First-principles data

When YVO₄ (yttrium orthovanadate) (I4₁/amd) (temperature: 300) is calculated with r²SCAN, the largest eigenvalue of κ_lat (r2SCAN, phonon BTE, T = 300 K) is 11.40 W/mK, the direction-averaged phonon thermal conductivity of the isotopically pure crystal at 300 K from the Boltzmann transport equation with r2SCAN is 9.24 W/mK, the four-phonon scattering fraction for heat-carrying modes at 300 K from the Boltzmann transport equation with r2SCAN is 8.0 %, the thermal-conductivity-weighted median phonon mean free path at 300 K from r2SCAN BTE calculations is 22.9 nm, the lattice thermal conductivity along the a axis at 300 K from the Boltzmann transport equation with r2SCAN is 8.14 W/mK and the b-axis lattice thermal conductivity at 300 K from the Boltzmann transport equation with r2SCAN is 8.14 W/mK. When YVO4 (I41/amd) is measured, the thermal conductivity is 8.9 W/(m K) (in the basal plane, 295 K, quasi-one-dimensional flash method).
We ran HSE on BiTa3S6 (P6322) (remark: without spin-orbit coupling) and found that its computed energy gap is 0.16 eV.
When W3B4 (P-4m2) is calculated with r²SCAN, the cell volume per atom is 9.7 A^3/atom.
We ran r²SCAN on Li₂CaO (P4/nmm) and found that its computed energy gap is 0.00 eV.
When P₄Se₅ (Pna2₁) is calculated with HSE06+D3, the formation energy is -0.04 eV per atom.
We ran r²SCAN on Ca₆BiO₆ (I4/mmm) and found that its transparency bandwidth above the lowest plasmon energy is 2.14 eV, its width of the photon-energy range with indefinite permittivity is 2.26 eV, its chroma in the L*a*b* color space is 57, its CIELAB lightness is 83, its redness (a*) is -14 and its CIELAB b* is 56.
When HgAsP (C222₁) is calculated with r2SCAN+rVV10, the cell volume per atom is 23.7 A^3/atom.
We ran AMSET (on r2SCAN's bands) on TlAl₃As₄ (I4̄2m) (wavelength: 630, thickness: 600, diameter: 10, bias: 0.5, gap: HSE06, bands: semilocal) and found that its μe in the photodiode is 327.0 cm²/(V s) and its hole mobility in the photodiode is 123.6 cm²/(V s).
We ran r²SCAN on CuGaS₂ (copper gallium sulfide) (Pna2₁) and found that its shear modulus is 39 GPa and its modulus of elasticity is 102 GPa.
When SrLa₄Pb₂GeBi (010) (C2/m) is calculated with r²SCAN, the workfunction is 4.26 eV.
We ran r²SCAN on TiAl₇ (P4/mmm) and found that its shear modulus is 48 GPa and its modulus of elasticity is 125 GPa.
We ran r²SCAN on LuNi₂B₂C (lutetium nickel borocarbide) (I4/mmm) and found that its Allen-Dynes logarithmic average frequency ωln calculated with the r2SCAN functional is 22.8 meV, its London magnetic penetration depth of the defect-free crystal from r2SCAN is 60 nm, its coherence length ξ of the defect-free superconductor calculated with the r2SCAN functional is 12 nm, its relative spread of the superconducting gap Δk across the Fermi surface in r2SCAN is 83 %, its r2SCAN-calculated λ × mean-squared phonon energy is 1617 meV² and its clean-limit depairing current density is 235 MA/cm².
We ran r2SCAN+U on Nb₂Mo₂O₁₁ (100) (P1̄) and found that its surface energy σ is 0.52 J/m^2.
We ran r²SCAN on Ho₂Ni₃Si₅ (101) (Ibam) (no spin) and found that its workfunction is 4.20 eV.
When Sr₂CaAlO₄F (Fmmm) is calculated with Boltzmann equation in r2SCAN, the fractional contribution of intermode tunnelling to κph at T = 300 K from the phonon Boltzmann equation in r2SCAN is 25.79 %, the maximum-to-minimum directional phonon thermal conductivity ratio at 300 K from the r²SCAN functional is 1, the κ_lat along the lowest-conductivity axis (T = 300 K, r²SCAN) is 2.31 W/mK, the mean relative phonon linewidth at 300 K (r2SCAN) is 4.1 % and the BTE-calculated mean phonon thermal conductivity κph at 300 K using the r²SCAN functional is 2.37 W/mK.
When GaGeO₃ (P3̄1m) (temperature: 300) is calculated with Boltzmann equation in PET-MAD, on a structure that the potential relaxed and DFT didn't, the relative weight of the Wigner coherence term in κ_lat at 300 K (BTE with an ML interatomic potential) is 1.72 %, the relative contribution of four-phonon processes to the scattering of heat-carrying modes at 300 K, from the Boltzmann transport equation with a machine-learned potential is 2.9 %, the Λ50 at 300 K (phonon BTE, MLIP) is 133.7 nm, the BTE-calculated a-axis lattice thermal conductivity κL at T = 300 K using a machine learning potential (MLP) is 26.22 W/mK, the MLIP-BTE κl ∥ b at 300 K is 26.22 W/mK and the κL along c at 300 K (MLIP-BTE) is 15.40 W/mK.